First-principles data

ScCoC2, (100) film, about 12 Å thick by DFT (PBEsol) → DOS within ~0.2 eV of EF 0.277 states/eV per atom
Pt5S4Se5Te in P3m1, neutral S-on-Pt antisite (site 4 of 5), 45-atom cell, from the pure elements by r²SCAN+D3(BJ)+SOC (remark: doubtful: it includes the strain energy of another functional's geometry) → formation enthalpy 2.17 eV
Li2In4Bi2SeS3 in C2 by PET-OMAD-S (machine-learned potential) → transverse elastic wave velocity in the polycrystal 1.470 km/s, elastic Debye temperature θD 163.1 K
Nb5As4 in #87, tantalum dopant on a niobium site (12-fold site), 1-in-15 replacement by r2SCAN meta-GGA → ΔE_sub 0.11 eV
Nb2WSi6 in C222 by HSEsol → DOS within ~0.4 eV of EF 0.217 states/eV per atom, G_Hill 174.3 GPa, Hill-averaged Young's modulus 412.4 GPa, polycrystalline Poisson's ratio ν (Hill average) 0.183, speed of sound (longitudinal, polycrystalline) 7.907 km/s, transverse elastic wave velocity in the polycrystal 4.925 km/s
ZnLu2O4 in #12, neutral interstitial lutetium, supercell size: 28 atoms by DFT (PBEsol) → M_tot per cell 1 μ_B, maximum atom-resolved spin moment 0.057 μ_B
Al2CuNi in #225 by PET-OMat-S (machine-learned potential) → G_Hill 56.39 GPa, Hill-averaged Young's modulus 149.2 GPa, single-crystal elastic constant C11 170.7 GPa, single-crystal elastic constant C12 125.3 GPa, single-crystal elastic constant C44 102.0 GPa, polycrystalline Poisson's ratio ν (Hill average) 0.323
Hf3ZrN4 in P-6m2, S substituting for N (next to 6 Hf), 1 in 16 by r2SCAN meta-GGA → DOS within ~0.4 eV of EF 0.250 states/eV per atom
Hf3ZrRh2 in P4/mmm, neutral Rh vacancy, 24-atom cell by r2SCAN meta-GGA → average outward relaxation of the first-neighbor shell around the defect -0.026 Å, maximum host-atom displacement 0.051 Å
delafossite AgAlO2 in R-3m, Mo substituting for Al, 1 in 7 by DD-r²SCANH → calculated widest band gap in the vicinity of the Fermi level 1.796 eV, calculated ε(lowest unoccupied) − ε(highest occupied) 1.796 eV, M_tot per cell 3 μ_B, maximum atom-resolved spin moment 2.502 μ_B [observed: undoped AgAlO2 (R-3m): optical gap 3.6 eV (powder, diffuse reflectance)]
NbCs2ClI5 in #107, tellurium dopant on a chlorine site, 1-in-4 replacement by SCAN+rVV10 → DOS within ~0.4 eV of EF 0.666 states/eV per atom
Al3GaIn4N8 in #6, cadmium dopant on an indium site (site 2 of 4), 1-in-8 replacement by r2SCAN meta-GGA → unit-cell edge length a 7.893 Å, cell length b 3.285 Å, c-axis length 8.025 Å, average bond length at the dopant site (4 nearest neighbors) 2.241 Å, volume change per atom 0.197 %
Tl2Pd3S2 in #166, neutral nitrogen at an interstitial site, supercell size: 28 atoms by LAK → DOS within ~0.4 eV of EF 0.473 states/eV per atom
Ni6Fe3Mn in #11 by PET-OMat-S (machine-learned potential) → B0 170 GPa
In6Al2N5P3 in Cm, neutral N interstitial, 32-atom cell, from the pure elements by DFT-LDA (remark: doubtful: it includes the strain energy of another functional's geometry) → formation enthalpy 1.76 eV
Zn2PbCs2S4(010) in #12, 4.0 Å thin film by PBEsol+D3(BJ) → CBM depth below vacuum 2.26 eV
HgCu2GeS3Te(010) in #8, 7.9 Å thin film by HISS+SOC → calculated bandgap 2.47 eV
AlGa4AsSb4 in #8, neutral gallium vacancy (site 4 of 4), relative to the pure elements, supercell of 30 atoms by LAK (remark: doubtful: it includes the strain energy of another functional's geometry) → formation enthalpy 2.44 eV
SmNaTe2(11-20) in #166, 9.0 Å thin film by DFT (PBEsol) → electron work function 4.67 eV
ZnW4Ta5, (101)-oriented film, parent-cubic {510} orientation, thickness of about 13 Å, with replacement of the outermost tantalum by niobium by r2SCAN meta-GGA → calculated bandgap 0.00 eV
MoLa2O6 in #142, ruthenium dopant on a molybdenum site, 1-in-4 replacement by r2SCAN meta-GGA → ΔE_sub 5.65 eV
Ta2NiO6 in #136, rhenium dopant on a nickel site, 1-in-4 replacement by r2SCAN meta-GGA → M_tot per cell 7 μ_B, maximum atom-resolved spin moment 1.677 μ_B
Ga5AgMg4(101) in #123, 8.9 Å thin film by DFT (PBEsol) → DOS within ~0.2 eV of EF 0.452 states/eV per atom
Zn4SeTe2S in #8 by BEEF-vdW → reciprocal of the direction-averaged inverse hole effective mass 0.258 m0, E_mix (ref. Zn4SeTe3 and Zn4SeS3, both Cm) 31.86 meV atom⁻¹